DFT results

Compound, Space group, experimental value, Method, Magnetic moment [μB per atom]
Na3Mn2P3, No. 14, -, r2SCAN, 0.00
LiNbO3-type FeGaO3, R3c, "FeGaO3 (orthorhombic Pc2_1n, Pna21): saturation moment per atom = 0.09 μB (ceramic, 5 K, vibrating sample magnetometry)", r2SCAN+U, 0.00
Zr5Co2Pd13, No. 83, -, r2SCAN, 0.05
MoS3, Pc, -, r2SCAN+rVV10, 0.00